At the DFT (r2SCAN) level, BaNp(PO4)2 (C2/c, #15) (remark: without LO-TO splitting) shows a highest phonon wavenumber at q = 0 (without LO–TO splitting) of 1093 cm⁻¹.
At the r²SCAN+rVV10 level, CdSnSbAs (I212121) (remark: without LO-TO splitting) shows a highest phonon wavenumber at q = 0 (without LO–TO splitting) of 211 cm⁻¹.
At the r²SCAN+rVV10 level, CsAl(NH2)4 (P4/n) (remark: without LO-TO splitting) shows a highest phonon wavenumber at q = 0 (without LO–TO splitting) of 3560 cm⁻¹.
According to DFT (r2SCAN), BaSrSi4O4N4 (P1, #1) (remark: without LO-TO splitting) has a highest phonon wavenumber at q = 0 (without LO–TO splitting) of 1025 cm⁻¹.
At the DFT (r2SCAN) level, lithia (Li2O) (Pnma, #62) (remark: without LO-TO splitting) shows a highest phonon wavenumber at q = 0 (without LO–TO splitting) of 687 cm⁻¹. Experiment gives Li2O (antifluorite, Fm-3m) a highest zone-centre phonon of 520 cm⁻¹ (powder, Raman spectroscopy).
At the DFT (r2SCAN) level, CaRhRuO6 (P-31c) (remark: without LO-TO splitting) shows a highest phonon wavenumber at q = 0 (without LO–TO splitting) of 650 cm⁻¹.
According to r²SCAN+rVV10, Ba2GaSnP (P2_1/m, #11) (remark: without LO-TO splitting) has a highest phonon wavenumber at q = 0 (without LO–TO splitting) of 361 cm⁻¹.
At the DFT (r2SCAN) level, YAB (yttrium aluminum borate) (remark: without LO-TO splitting) shows a highest phonon wavenumber at q = 0 (without LO–TO splitting) of 1351 cm⁻¹. Experimentally, it has a highest zone-centre phonon of 1353 cm⁻¹ (powder, IR absorption in KBr).
According to DFT (r2SCAN), Y(CN2)F (P2_1/m, #11) (remark: without LO-TO splitting) has a highest phonon wavenumber at q = 0 (without LO–TO splitting) of 2099 cm⁻¹.
According to r²SCAN+rVV10, C2H10N2O12S4Zn3 (C2/c, #15) (remark: without LO-TO splitting) has a highest phonon wavenumber at q = 0 (without LO–TO splitting) of 3333 cm⁻¹.
According to r²SCAN+U, Bi2CoMnO6 (C2/c) (remark: without LO-TO splitting) has a highest phonon wavenumber at q = 0 (without LO–TO splitting) of 626 cm⁻¹.
At the DFT (r2SCAN) level, SrZn2Sn2 (P2_1/m, #11) (remark: has imaginary modes; without LO-TO splitting) shows a highest phonon wavenumber at q = 0 (without LO–TO splitting) of 201 cm⁻¹.
At the DFT (r2SCAN) level, NdRu2P2 (I4/mmm) (remark: has imaginary modes; without LO-TO splitting) shows a highest phonon wavenumber at q = 0 (without LO–TO splitting) of 384 cm⁻¹.
At the r²SCAN+rVV10 level, BaLaCuSe2S (Cmcm, #63) (remark: without LO-TO splitting) shows a highest phonon wavenumber at q = 0 (without LO–TO splitting) of 306 cm⁻¹.
According to DFT (r2SCAN), L12 Cu3Al (Pm-3m, #221) (remark: without LO-TO splitting) has a highest phonon wavenumber at q = 0 (without LO–TO splitting) of 305 cm⁻¹.
At the r²SCAN+U level, Ba2PdCrO6 (P-3m1, #164) (remark: has imaginary modes; without LO-TO splitting) shows a highest phonon wavenumber at q = 0 (without LO–TO splitting) of 634 cm⁻¹.